First-principles data

Y2RuIn in P4/mmm, tetragonal by PBE => theoretical band gap 0.00 eV
Sr2NF in I4_1/amd, tetragonal by HSE06 => theoretical band gap 2.00 eV
Li3BiSe3 in R3c by G0W0 with spin-orbit coupling => theoretical band gap 2.93 eV
CdSb2O6 in P-31m, trigonal by r2SCAN => theoretical band gap 2.42 eV [expt.: band gap 3.48 eV (powder, diffuse reflectance)]
NH4InBr2 in F-43m, cubic by HSE06 => theoretical band gap 3.56 eV
InGaO3 in R3m, rhombohedral by HSE06 => theoretical band gap 3.14 eV [expt.: InGaO3 (β-Ga2O3 type, C2/m): band gap 3.3 eV (approximate)]
SrAsH in Cmcm, orthorhombic by r2SCAN => theoretical band gap 0.00 eV
Na3AlF6 in R3, rhombohedral by HSE06 => theoretical band gap 9.29 eV
RbHgI3 in Ama2, orthorhombic by HSE06 => theoretical band gap 2.46 eV
TaO(PO4) in Ama2, orthorhombic by r2SCAN => theoretical band gap 3.99 eV
PtSnS in Pmn2_1, orthorhombic by r2SCANh => theoretical band gap 0.44 eV
CaAc2Te4 in I-42d, tetragonal by DD-r2SCANH with spin-orbit coupling => theoretical band gap 2.09 eV
MgSe2O5 in Pbcn, orthorhombic by HSE06 => theoretical band gap 4.48 eV
Rb2BiSbTe4 in R-3m, rhombohedral by HSE06 => theoretical band gap 1.20 eV
Cs2TeO4 in P4122, start: r²SCAN by GW (G0W0@r2SCAN) => theoretical band gap 4.84 eV
LaPtP in P6_3/mmc, hexagonal by optB86b-vdW => theoretical band gap 0.00 eV
SrIn2P2 in R-3m, rhombohedral by r2SCAN => theoretical band gap 0.64 eV
sulvanite-type Cu3TaTe4 by HSE06 => theoretical band gap 1.72 eV
NaLi3Zn2Cl8 in P21/m by r2SCAN+rVV10 => theoretical band gap 5.38 eV
SrAuSb in P6_3/mmc, hexagonal by r2SCAN+rVV10 => theoretical band gap 0.00 eV
Zr2Pt3AgSb3 in Imm2 by r2SCAN+rVV10 => theoretical band gap 0.55 eV
NaCaSb in Pnma, orthorhombic by HSE06+D3 => theoretical band gap 1.68 eV
LuZr3S6 in C2/m, monoclinic by PBEsol => theoretical band gap 0.00 eV
NaLaGeSe4 in P21 by HSE06 => theoretical band gap 2.48 eV
LiLuPb in P6_3mc, hexagonal by r2SCAN => theoretical band gap 0.00 eV
Ba4GeTe2 in Cmcm, orthorhombic by HSE06 => theoretical band gap 0.54 eV
Na4CdAs2 in R-3m by HSE06 => theoretical band gap 1.08 eV
Cs2P3 in Fmmm, orthorhombic, start: r²SCAN by GW (G0W0@r2SCAN) => theoretical band gap 2.05 eV
RbTa(BO3)2 in R-3 by r2SCAN => theoretical band gap 3.44 eV
Ca2ScVO6 in R3, rhombohedral by GW (G0W0@r2SCAN) => theoretical band gap 3.58 eV
Ge3Si2O9 in C2 by r2SCAN+rVV10 => theoretical band gap 3.49 eV
Li4Cd3ZnP4 in I-42m by HSE06 => theoretical band gap 1.63 eV